Computed values

- TaCo4Au [#216], collinear AFM, moments changing sign from one (001) plane to the next: HSEsol (remark: doubtful) net spin moment 0.00 μB/atom
- Hg5PbS3Se3 [#156]: PET-OMat-S (machine-learned potential) (remark: without LO-TO splitting) top zone-centre optical mode 224 cm^-1
- SrInGaO4 [#74]: PBEsol calculated energy band gap 1.78 eV
- Cd2Zn4S3Se3 [P3m1]: PET-MAD-S 1.6+D3(BJ) (machine-learned potential) E_form -0.85 eV per atom
- CaGa2Se2Te2 [#66], biaxial ε∥ = +2.4%, (001) plane: PET-OMAD-S (machine-learned potential) strain-induced change in total energy 7.196 meV/atom, mean in-plane stress (negative in compression) 1.686 GPa
- ordered Cd0.5Mg0.5Se0.5Te0.5 [#160]: PET-OMat-S+D3(BJ) (machine-learned potential) elastic stiffness c44 11.08 GPa, VRH Poisson's ratio 0.362, polycrystalline longitudinal sound velocity 3.571 km/s, vt (polycrystal) 1.658 km/s, θD from elastic constants 178.4 K
- Hf2N2Se [Immm]: r2SCAN E_form -1.94 eV per atom
- Cd6TiO8 [#225], pressurized to 2 GPa: MGGAC reciprocal of the direction-averaged inverse hole effective mass 0.891 m_e
- YCu2Sn2 [P4/nmm], -1% biaxial strain in the (001) plane: LDA density of states N(E) averaged over approximately EF ± 0.2 eV 0.341 states/eV per atom
- BaSm2Se3 [#164]: r2SCAN density of states N(E) averaged over approximately EF ± 0.2 eV 1.593 states/eV per atom, spin polarization around the Fermi energy 92.87 %, largest atomic spin magnetic moment 5.747 μB
- TaPt4S6Se4 [P3m1]: HSE06 (remark: doubtful: it includes the strain energy of another functional's geometry) E_form -0.54 eV per atom
- Mn3Ag11 [#12]: PBEsol calculated energy band gap 0.00 eV
- MgZrZn [#129], under +1.5% shear between [100] and [001]: r2SCAN ⟨dNN⟩ 2.844 angstrom, d_min(Mg–first shell) 2.797 angstrom, distance from magnesium to the furthest atom in its first coordination sphere 3.195 angstrom
- LaAgAuGa2 [#129]: PBEsol density of states N(E) averaged over approximately EF ± 0.2 eV 0.584 states/eV per atom
- V3GeSi5 [#107]: PBEsol E_form -0.46 eV per atom
- LaIrSiP [#129]: PET-OMat-S (machine-learned potential) elastic stiffness c44 44.67 GPa, VRH Poisson's ratio 0.248, polycrystalline longitudinal sound velocity 4.871 km/s, vt (polycrystal) 2.821 km/s, θD from elastic constants 343.1 K
- V3GeC [#63]: TM density of states N(E) averaged over approximately EF ± 0.2 eV 0.614 states/eV per atom
- Ge3Sn3Si2 [Cm], +1% biaxial strain in the (001) plane: HSE06 average volume per atom 26.5 Å^3/atom
- Pb2Sn2HgTe5 [#1]: vdW-DF3-opt1 calculated energy band gap 0.00 eV
- MgY3Sn2 [P4/mmm]: vdW-DF-cx calculated energy band gap 0.00 eV
- ordered Sr0.5Ca0.5Pd4Sn2 [#97]: TPSS (remark: doubtful: it includes the strain energy of another functional's geometry) E_form -0.67 eV per atom
- rhodium, [110] axis strained uniaxially by +1%: r2SCAN-L average volume per atom 14.1 Å^3/atom [experiment: unstrained Rh (Fm-3m): volume = 13.75 Å³/atom (diffraction)]
- ZrHfMoN3 [#107]: PBEsol E_form -1.44 eV per atom
- AlB4As5 [#44]: GFN1-xTB (tight binding) calculated energy band gap 0.47 eV
- Mg2RhAl3 [#166], pressurized to 10 GPa: r2SCAN relative change in volume ΔV/V0 -8.088 %
- Ca2VO4 [#122], magnetic ordering: ferromagnetic: r2SCAN onset of the high-absorption region (α ≥ 10/μm) 4.339 eV, reflectivity R(λ = 589 nm) 10.57 %, index of refraction at 589 nm 1.958, k (589 nm) 0.090, index of refraction at 193 nm 1.933, k (193 nm) 0.981
- B20 chromium monogermanide [#198]: r2SCAN (remark: doubtful) average volume per atom 13.9 Å^3/atom
- TaRhAl5 [#123]: LDA E_form -0.44 eV per atom
- MoMn3S4 [#215]: MACE-MPA-0 (machine-learned potential) lowest q = 0 optical phonon frequency ν_opt (minus sign if imaginary) 48.10 cm^-1
- Ag2CuPS4 [#40]: PBEsol average volume per atom 19.2 Å^3/atom
- YRh2InGe [#129]: SCAN calculated energy band gap 0.00 eV
- TaMoAsP [#44]: LDA (remark: doubtful: it includes the strain energy of another functional's geometry) E_form -0.66 eV per atom